Simulation summary

tetragonal W₅MoAl₂ (space group P4̄m2, tetragonal); r²SCAN; lattice parameter along the a axis: 4.978 Å; c-axis lattice parameter: 4.946 Å; density: 14.49 g cm⁻³; avg. NN distance r_NN: 2.554 Å
monoclinic CsRb₄F₅ (space group C2/m, monoclinic); r²SCAN; lattice parameter along the a axis: 13.39 Å; cell length b: 4.039 Å; c-axis lattice parameter: 9.899 Å; density: 4.059 g cm⁻³; avg. NN distance r_NN: 2.804 Å; cell angle beta (conventional cell): 119.5 degrees
rhombohedral InAl₄PAs₄ (space group R3m, rhombohedral), +3% isotropic strain within the (0001) plane; r²SCAN; lattice parameter along the a axis: 4.163 Å; c-axis lattice parameter: 48.92 Å; density: 3.755 g cm⁻³; avg. NN distance r_NN: 2.459 Å; min. Al–1NN distance: 2.374 Å; maximum distance from Al to its first-shell neighbors: 2.521 Å
Ti3Cu2 (space group I4/mmm), at 8 GPa; r²SCAN; lattice parameter along the a axis: 3.026 Å; c-axis lattice parameter: 15.24 Å; density: 6.440 g cm⁻³; avg. NN distance r_NN: 2.577 Å; min. Cu–1NN distance: 2.487 Å; maximum distance from Cu to its first-shell neighbors: 3.177 Å
TiMo3Se2Te6 (space group P3m1), -2% uniaxial strain along [1-100]; r2SCAN+rVV10; lattice parameter along the a axis: 3.481 Å; c-axis lattice parameter: 27.76 Å; density: 7.089 g cm⁻³; avg. NN distance r_NN: 2.654 Å; min. Ti–1NN distance: 2.522 Å; maximum distance from Ti to its first-shell neighbors: 2.780 Å
rhombohedral NaAg₂InCl₆ (space group R3, rhombohedral), -4.5% isotropic strain within the (0001) plane; r²SCAN; lattice parameter along the a axis: 6.503 Å; c-axis lattice parameter: 19.28 Å; density: 3.996 g cm⁻³; avg. NN distance r_NN: 2.572 Å; min. Cl–1NN distance: 2.520 Å; maximum distance from Cl to its first-shell neighbors: 2.847 Å
trigonal Al₃P₂Sb (space group P3m1, trigonal), -2.4% strain applied along the [112̄0] axis; r²SCAN; lattice parameter along the a axis: 4.027 Å; c-axis lattice parameter: 9.963 Å; density: 3.192 g cm⁻³; avg. NN distance r_NN: 2.408 Å; min. Sb–1NN distance: 2.557 Å; maximum distance from Sb to its first-shell neighbors: 2.652 Å
monoclinic lead chloride (space group P2₁/m, monoclinic), +0.5% isotropic strain within the (100) plane; HSE06; lattice parameter along the a axis: 5.547 Å; cell length b: 4.585 Å; c-axis lattice parameter: 7.609 Å; density: 5.042 g cm⁻³; avg. NN distance r_NN: 2.891 Å; min. Pb–1NN distance: 2.882 Å; vs lab value: unstrained PbCl2 (orthorhombic, Pnma): density = 5.98 g/cm³ (298 K)
D019 Fe3Sn (space group P63/mmc), +2.4% biaxial strain in the (0001) plane; r²SCAN; lattice parameter along the a axis: 5.614 Å; c-axis lattice parameter: 4.288 Å; density: 8.123 g cm⁻³; avg. NN distance r_NN: 2.573 Å; min. Sn–1NN distance: 2.799 Å; maximum distance from Sn to its first-shell neighbors: 2.813 Å; vs lab value: unstrained Fe3Sn (P63/mmc): a = 5.462, c = 4.354 Å (powder X-ray diffraction)
zircon-type bismuth vanadate; r²SCAN; lattice parameter along the a axis: 7.309 Å; c-axis lattice parameter: 6.454 Å; density: 6.240 g cm⁻³; avg. NN distance r_NN: 1.829 Å; vs lab value: a = 7.3, c = 6.457 Å (zircon), density = 6.25 g/cm³ (dreyerite, X-ray)
Ag2SnSe2Te (space group Cmc21); r²SCAN; lattice parameter along the a axis: 12.89 Å; cell length b: 7.614 Å; c-axis lattice parameter: 7.280 Å; density: 5.764 g cm⁻³; avg. NN distance r_NN: 2.613 Å; average distance from Se to its 4 nearest neighbors: 2.620 Å
rhombohedral SnSb₂Te₄ (space group R3̄m, rhombohedral), -2.4% isotropic strain within the (0001) plane; r2SCAN+rVV10; lattice parameter along the a axis: 4.229 Å; c-axis lattice parameter: 43.25 Å; density: 6.491 g cm⁻³; avg. NN distance r_NN: 3.030 Å; min. Sn–1NN distance: 3.105 Å; maximum distance from Sn to its first-shell neighbors: 3.105 Å; vs lab value: unstrained SnSb2Te4 (R-3m): a = 4.298, c = 41.57 Å (X-ray diffraction); unstrained SnSb2Te4 (trigonal, R-3m): density = 6.493 g/cm³ (calculated from lattice parameters)
SrS3 (space group P-421m); r²SCAN; lattice parameter along the a axis: 6.752 Å; c-axis lattice parameter: 3.961 Å; density: 3.380 g cm⁻³; avg. NN distance r_NN: 2.337 Å; average distance from Sr to its 12 nearest neighbors: 3.264 Å
monoclinic Ba₂BiNbO₆ (space group C2/m, monoclinic); HSE06; lattice parameter along the a axis: 10.43 Å; cell length b: 6.029 Å; c-axis lattice parameter: 6.086 Å; density: 7.150 g cm⁻³; avg. NN distance r_NN: 2.163 Å; cell angle beta (conventional cell): 125.3 degrees
Mg3Zn4S5Se2 (space group R3m); HSE06; lattice parameter along the a axis: 3.955 Å; c-axis lattice parameter: 68.37 Å; density: 3.511 g cm⁻³; avg. NN distance r_NN: 2.400 Å; min. Mg–1NN distance: 2.430 Å; maximum distance from Mg to its first-shell neighbors: 2.569 Å
trigonal MgCd₇SSe₇ (space group P3m1, trigonal); HSE06; lattice parameter along the a axis: 4.310 Å; c-axis lattice parameter: 28.07 Å; density: 5.133 g cm⁻³; avg. NN distance r_NN: 2.622 Å; min. Se–1NN distance: 2.584 Å; maximum distance from Se to its first-shell neighbors: 2.668 Å
monoclinic TiHfTaGe₆ (space group P2, monoclinic), at p = 4.5 GPa; r²SCAN; lattice parameter along the a axis: 4.924 Å; cell length b: 6.794 Å; c-axis lattice parameter: 4.935 Å; density: 9.767 g cm⁻³; avg. NN distance r_NN: 2.651 Å; min. Ta–1NN distance: 2.671 Å
rhombohedral MgHg₃S₂Te₂ (space group R3m, rhombohedral), -1% isotropic strain within the (0001) plane; r²SCAN; lattice parameter along the a axis: 4.358 Å; c-axis lattice parameter: 43.51 Å; density: 6.582 g cm⁻³; avg. NN distance r_NN: 2.636 Å; min. S–1NN distance: 2.532 Å; maximum distance from S to its first-shell neighbors: 2.628 Å
YScGaN3 (space group P3m1), +1% uniaxial strain along [1-100]; r²SCAN; lattice parameter along the a axis: 3.268 Å; c-axis lattice parameter: 7.747 Å; density: 5.738 g cm⁻³; avg. NN distance r_NN: 2.240 Å; min. N–1NN distance: 2.184 Å; maximum distance from N to its first-shell neighbors: 2.372 Å
TaCr2N (space group Cmmm); r²SCAN; lattice parameter along the a axis: 4.290 Å; cell length b: 7.531 Å; c-axis lattice parameter: 2.865 Å; density: 10.72 g cm⁻³; avg. NN distance r_NN: 1.985 Å
orthorhombic TiAuAl (space group Immm, orthorhombic); r²SCAN; lattice parameter along the a axis: 4.396 Å; cell length b: 5.609 Å; c-axis lattice parameter: 7.876 Å; density: 9.296 g cm⁻³; avg. NN distance r_NN: 2.623 Å
rhombohedral Ag₃AuS₂ (space group R32, rhombohedral); r²SCAN; lattice parameter along the a axis: 7.597 Å; c-axis lattice parameter: 8.550 Å; density: 6.816 g cm⁻³; avg. NN distance r_NN: 2.347 Å; vs lab value: Ag3AuS2 (uytenbogaardtite, R-3c): density = 8.3 g/cm³
LaBrI2 (space group Cmcm); HSE06+D3; lattice parameter along the a axis: 4.344 Å; cell length b: 14.16 Å; c-axis lattice parameter: 9.941 Å; density: 5.135 g cm⁻³; avg. NN distance r_NN: 3.125 Å; min. I–1NN distance: 3.299 Å
Ti3Sn (space group Cmcm); r²SCAN; lattice parameter along the a axis: 5.733 Å; cell length b: 10.49 Å; c-axis lattice parameter: 4.735 Å; density: 6.117 g cm⁻³; avg. NN distance r_NN: 2.818 Å; average distance from Sn to its 12 nearest neighbors: 2.940 Å; vs lab value: a = 5.87, b = 10.37, c = 4.76 Å (93 K, powder X-ray diffraction, on the paper's own axes); Ti3Sn (P63/mmc): density = 6 g/cm³
monoclinic Cu₂CdSnSSe₃ (space group Cm, monoclinic), +2% strain applied along the [010] axis; r²SCAN; lattice parameter along the a axis: 8.178 Å; cell length b: 8.346 Å; c-axis lattice parameter: 6.903 Å; density: 5.465 g cm⁻³; avg. NN distance r_NN: 2.403 Å; min. Cu–1NN distance: 2.284 Å
tetragonal Sr₃Sc₂O₅S (space group P4/mmm, tetragonal); r²SCAN; lattice parameter along the a axis: 4.069 Å; c-axis lattice parameter: 10.80 Å; density: 4.319 g cm⁻³; avg. NN distance r_NN: 2.308 Å; min. S–1NN distance: 3.325 Å; maximum distance from S to its first-shell neighbors: 4.069 Å
Mg6GeO8 (space group Fm-3m), at 3 GPa; r²SCAN; lattice parameter along the a axis: 8.319 Å; density: 3.997 g cm⁻³; avg. NN distance r_NN: 1.998 Å; min. O–1NN distance: 1.904 Å; maximum distance from O to its first-shell neighbors: 2.087 Å; ΔV/V: -1.850 %
tetragonal Ti₃Pd₅ (space group P4/mmm, tetragonal); r²SCAN; lattice parameter along the a axis: 3.276 Å; c-axis lattice parameter: 11.45 Å; density: 9.135 g cm⁻³; avg. NN distance r_NN: 2.661 Å; min. Pd–1NN distance: 2.611 Å; maximum distance from Pd to its first-shell neighbors: 3.276 Å; vs lab value: a = 3.263, c = 11.436 Å (tetragonal tP8)
triclinic BaAg₂GeSSe₃ (space group P1, triclinic); HSE06; lattice parameter along the a axis: 6.496 Å; cell length b: 6.552 Å; c-axis lattice parameter: 6.557 Å; density: 5.438 g cm⁻³; avg. NN distance r_NN: 2.498 Å; min. S–1NN distance: 2.221 Å
monoclinic lithium peroxide (space group C2/m, monoclinic); r²SCAN; lattice parameter along the a axis: 5.629 Å; cell length b: 3.474 Å; c-axis lattice parameter: 3.884 Å; density: 2.170 g cm⁻³; avg. NN distance r_NN: 1.730 Å; average distance from Li to its 5 nearest neighbors: 1.981 Å; vs lab value: LiO (hexagonal, P63/mmc): density = 2.31 g/cm³ (298 K)
tetragonal LaPtIn₃ (space group I4mm, tetragonal), -2% isotropic strain within the (001) plane; r²SCAN; lattice parameter along the a axis: 4.435 Å; c-axis lattice parameter: 12.46 Å; density: 9.193 g cm⁻³; avg. NN distance r_NN: 2.823 Å; min. In–1NN distance: 2.623 Å; maximum distance from In to its first-shell neighbors: 3.136 Å
tetragonal Sc₂ZrAlC (space group P4/mmm, tetragonal); r²SCAN; lattice parameter along the a axis: 4.472 Å; c-axis lattice parameter: 4.550 Å; density: 4.017 g cm⁻³; avg. NN distance r_NN: 2.429 Å